Q: What does r2SCAN+D4 give for monoclinic LiGeSeS (P2_1)?
A: The magnetic moment per atom is 0.00 μB per atom.

Q: What does RPBE give for the (0001) surface plane of rhombohedral Re-Co compound Re3Co (R-3m)?
A: The RPBE-calculated nitrogen adsorption energy ΔE_N* is -1.13 eV.

Q: What does hybrid DFT (HSE06) give for K2CaMg5Sn4Sb6O30 (P3)?
A: The theoretical direct band gap is 4.43 eV.

Task: estimate the DFT (r2SCAN) result for orthorhombic V-Re-Tc compound V12Re3Tc (Cmmm).
Answer: E_form -0.31 eV/atom

Task: estimate the DFT (r2SCAN) result for BaW4N6 (Pmm2).
Answer: surface energy of the most stable facet and termination 0.92 J m⁻²

Q: What does DFT (r2SCAN) give for cubic niobium nickel silicide Nb6Ni16Si7 (Fm-3m)?
A: The atomic volume is 12.0 Å3/atom.

Task: estimate the hybrid DFT (HSE06) result for triclinic Mg15CaGe16AsN31 (P1).
Answer: theoretical Eg (with SOC) 3.06 eV

Task: estimate the r2SCAN+rVV10 result for the (021) surface plane of orthorhombic P4S3I2 (Pnma).
Answer: γ_surf 0.19 J m⁻²

Q: What does hybrid DFT (HSE06) give for chalcopyrite MgSiAs2?
A: The theoretical E_gap is 1.80 eV.
As measured, MgSiAs2 (I-42d) has a band gap of 1.83 eV.

Q: What does DFT (r2SCAN) give for the (113) surface plane of tetragonal Ca-Ni-Au compound Ca6NiAu5 (P4/mmm) (without spin polarization)?
A: The γ_surf is 0.70 J m⁻².

Task: estimate the DFT (r2SCAN) result for orthorhombic rhenium ruthenium nitride Re5RuN2 (Pmc2_1).
Answer: surface energy γ of the lowest-energy face in its most stable termination at the nitrogen-rich limit 1.02 J m⁻² and work function Φ for the most stable facet and termination at the N-rich limit 6.39 eV

Q: What does DFT (r2SCAN) give for the (100) surface plane of orthorhombic GaSi3C3N (Amm2) (remark: may be polar)?
A: The γ_surf is 3.01 J m⁻².

Task: estimate the hybrid DFT (HSE06) result for cubic WScBaNaO6 (F-43m).
Answer: theoretical direct band gap 3.80 eV, density 6.21 g/cm^3 and formation energy with respect to competing phases 33 meV atom⁻¹

Task: estimate the DFT (PBEsol) result for tetragonal tantalum tungsten germanide TaW2Ge (P4/nmm).
Answer: density 16.19 g/cm^3, formation energy with respect to competing phases 98 meV atom⁻¹ and electronic DOS g(EF) 0.31 per eV per atom

Q: What does r2SCAN+U give for Cu5GaGe5BO18 (P1)?
A: The max. atomic moment is 0.70 Bohr magnetons, the magnetization is 0.00 T and the energy of the lowest non-ferromagnetic order relative to the ferromagnetic state is -24 meV per magnetic atom.

Task: estimate the DFT (r2SCAN) result for tetragonal Zn9CuNi12CsAs2 (P4/mmm).
Answer: atomic volume 13.6 Å3/atom

Q: What does DFT (r2SCAN) give for tetragonal Mn-Rh-Ag compound Mn2RhAg (P4/mmm)?
A: The atomic volume is 15.1 Å3/atom.

Q: What does r2SCAN+rVV10 give for tetragonal mercury beryllium selenide Hg4BeSe5 (I-4)?
A: The atomic volume is 26.0 Å3/atom.

Q: What does hybrid DFT (HSE06) give for BeCdGe2As4 (Pc)?
A: The theoretical E_gap is 1.03 eV.

Q: What does DFT (r2SCAN) give for orthorhombic ZnCu2GeSe2S2 (Pmn2_1)?
A: The E_form is -0.50 eV/atom.

Task: estimate the DFT (r2SCAN) result for rhombohedral barium platinum oxide Ba2Pt3O8 (R-3m).
Answer: bulk modulus B 118 GPa

Task: estimate the HSEsol result for monoclinic InNaKRbCl6 (P2_1).
Answer: theoretical direct band gap 5.34 eV, theoretical Eg (with SOC) 5.25 eV, density 2.73 g/cm^3 and formation energy with respect to competing phases 32 meV atom⁻¹

Task: estimate the HSE06+D3 result for rhombohedral Ca3Cd2O5HF (R-3m).
Answer: atomic volume 12.5 Å3/atom

Q: What does DFT (r2SCAN) give for monoclinic Hf4CsO7N (Cm)?
A: The magnetic moment per atom is 0.00 μB per atom.

Task: estimate the DFT (r2SCAN) result for rock-salt LaP (Fm-3m).
Answer: bulk modulus B 76 GPa
In the lab, it shows a bulk modulus of 67 GPa.

Task: estimate the DFT (r2SCAN) result for the (111) surface plane of tetragonal platinum tin silicide Pt5SnSi (P4/mmm).
Answer: γ_surf 1.66 J m⁻²

Q: What does r2SCAN+rVV10 give for GaSi2As (R3m)?
A: The atomic volume is 21.2 Å3/atom.

Q: What does DFT (r2SCAN) give for trigonal cobalt manganese vanadium nitride CoMnV5N7 (P3m1)?
A: The max. atomic moment is 2.27 Bohr magnetons, the magnetization is 0.03 T, the absolute value of the spin polarization at EF is 1 % and the energy of the lowest non-ferromagnetic order relative to the ferromagnetic state is -15 meV per magnetic atom.

Q: What does DFT (r2SCAN) give for Va_Mn^{×} in orthorhombic Mn-Ga-Al compound MnGaAl3 (Imma) (in the manganese-rich limit)?
A: The E_form is 1.44 eV.

Task: estimate the DFT (r2SCAN) result for tetragonal Zr-Ru-Ir compound ZrRuIr2 (P4/mmm).
Answer: E_form -0.60 eV/atom

Q: What does DFT (r2SCAN) give for the (221) surface plane of cubic iron silicide FeSi (Pm-3m) (without spin polarization)?
A: The work function φ is 4.68 eV.

Q: What does DFT (r2SCAN) give for Sm2O2(CO3) (C2/c)?
A: The static relative permittivity is 11.2.